AuTi4SbN2 (space group #187), point defect Pb_Sb, 1 in 4
functional: r2SCAN
N(E) within ~0.4 eV of EF: 0.672 states/eV per atom

LiFe3C (space group Pm-3m)
functional: PBEsol+DMFT
computed band gap: 0.00 eV

fergusonite LuTaO4 (space group C2/c), Sb substituting for Lu, 1 in 4
functional: MACE-MPA-0+D3(BJ) (machine-learned potential)
ΔE_sub: 7.12 eV

NaCuHf2Se5 (space group P21/m), Mg substituting for Cu, 1 in 4
functional: r2SCAN+D3(BJ)
ΔE_sub: -0.59 eV

A15 SnV3, point defect Mo_V, 1 in 24
functional: PBEsol
N(E) within ~0.4 eV of EF: 1.317 states/eV per atom

zirconium titanium indium selenide (Zr3TiIn3Se8) (space group #166)
functional: HISS
N(E) within ~0.4 eV of EF: 0.412 states/eV per atom

Sc4Pd2AgGa (space group R-3m)
functional: r2SCAN
N(E) within ~0.4 eV of EF: 0.644 states/eV per atom

francium ruthenium fluoride (FrRuF6) (space group #166)
functional: r2SCAN
mean atomic volume: 19.4 Å³/atom

TiPdP (space group Pnma)
functional: PBEsol
remark: without LO-TO splitting
top zone-centre optical mode: 392 cm^-1

barium copper oxide (Ba2Cu3O5) (space group #65)
functional: rev-vdW-DF2
N(E) within ~0.4 eV of EF: 0.296 states/eV per atom

Ga5N3S3 (space group #25)
functional: HSE06
remark: doubtful: it includes the strain energy of another functional's geometry
formation energy per atom: -0.54 eV/atom

Sr-Ag-Zn compound SrAg6Zn6 (space group #12), point defect Al_Zn (site 1 of 2), 1 in 12
functional: HSE06
N(E) within ~0.4 eV of EF: 0.275 states/eV per atom

tetragonal barium yttrium tantalate, (100) facet, 11.8 Å film
functional: HSE06
computed band gap: 4.91 eV
observed: bulk Ba2YTaO6 (Fm-3m): band gap 4.6 eV (powder, diffuse reflectance)

strontium silver telluride (SrAg2Te2) (space group #139)
functional: HSE06
computed largest energy gap near the Fermi level: 1.258 eV
computed energy gap between occupied and unoccupied states: 1.258 eV

TiRuFeAl (space group F-43m), (110) surface, 4.2 Å film
functional: r2SCAN
remark: doubtful
net magnetic moment μ: 0.44 Bohr magnetons per atom

titanium trisulphide (space group #63), sheet, 2 layers
functional: r2SCAN+D3(BJ)
cleavage energy Ecl: 0.38 J m⁻²

strontium palladium indium silicide (SrPd2InSi) (space group #129), (100) facet, 8.7 Å film
functional: HISS
N(E) within ~0.2 eV of EF: 0.537 states/eV per atom

zinc telluride (space group #216), point defect S_Te, 3.7% S
functional: HSE06
computed largest energy gap near the Fermi level: 2.021 eV
computed energy gap between occupied and unoccupied states: 2.021 eV
observed: undoped ZnTe (F-43m): band gap 2.26 eV

Sc-Co-Ni-Al compound Sc2Co7NiAl2 (space group #4), middle pair
functional: r2SCAN
N(E) within ~0.4 eV of EF: 0.834 states/eV per atom
spin polarisation in the vicinity of the Fermi level: -41.54 %
net magnetic moment of the simulation cell (spin only): 20.98 μ_B
maximum site-projected spin moment: 1.727 μ_B
defect pairing energy (negative when pairing is favourable): 0.044 eV

magnesium cadmium zinc selenide (MgCd2ZnSe4) (space group #6), point defect Zn_Mg^{×}, 32-atom cell, from the pure elements
functional: BLYP+D3(BJ)
remark: doubtful: it includes the strain energy of another functional's geometry
E_f: 1.67 eV

Al3In5P3As5 (space group #6), point defect Sb_As (site 5 of 5), 1 in 10
functional: PBEsol
ΔE_sub: 0.63 eV

Zr4S5SeTe2 (space group #6), point defect Br_S (site 5 of 5), 1 in 15
functional: r2SCAN+D3(BJ)
lattice constant a: 9.042 angstrom
b: 3.769 angstrom
c: 9.147 angstrom
average distance from the impurity site to the 3 nearest atoms: 2.865 angstrom
ΔV_atom/V_atom: 0.779 %

magnesium lutetium aluminum oxide (MgLuAlO4) (space group #160)
functional: PBEsol
Voigt–Reuss–Hill shear modulus: 73.60 GPa
Young's modulus E in the Hill approximation: 191.8 GPa
elastic constant C11: 252.0 GPa
elastic constant C12: 116.3 GPa
elastic constant C13: 116.0 GPa

diyttrium tritelluride (space group #70), (001) facet, 19.3 Å film
functional: r2SCAN
EA: 3.98 eV

lanthanum platinum rhodium germanide (LaPtRhGe2) (space group #129), (100) facet, 6.4 Å film
functional: r2SCAN
work function φ: 3.97 eV

Bi3As5Se12 (space group #6)
functional: mTASK
electron effective mass m*: 0.29 m_0

rock-salt yttrium monoselenide (space group #225), point defect Y_i^{×}, 32-atom cell, Se-rich
functional: LDA
remark: doubtful: it includes the strain energy of another functional's geometry
E_f: 8.19 eV

Fe-Pd compound Fe5Pd7 (space group #12)
functional: PBEsol
formation energy per atom: -0.02 eV/atom

Co-Cu-Al compound Co2Cu2Al (space group #166), (10-11) facet, 8.8 Å film
functional: PBEsol+DMFT
maximum long-time d-shell magnetic moment in the paramagnetic phase: 1.020 μ_B
largest equal-time local magnetic moment of any d shell: 1.635 μ_B
effective mass enhancement: 2.185

manganese chromium tin oxide (MnCr2SnO6) (space group #146), point defect In_Mn, 1 in 4
functional: r2SCAN
lattice constant a: 5.198 angstrom
c: 13.90 angstrom
average distance from the impurity site to the 6 nearest atoms: 2.186 angstrom
ΔV_atom/V_atom: 1.691 %

zirconium manganese boride (ZrMn2B2) (space group #139)
functional: PBEsol+DMFT
maximum long-time d-shell magnetic moment in the paramagnetic phase: 1.174 μ_B
largest equal-time local magnetic moment of any d shell: 2.232 μ_B
effective mass enhancement: 2.625

yttrium zirconium tantalum nitride (Y3Zr3TaN8) (space group #166), point defect Y_Zr^{×}, 30-atom cell
functional: r2SCAN
mean radial displacement of the defect's first coordination shell (positive outward): 0.068 angstrom
max. displacement of host atoms: 0.070 angstrom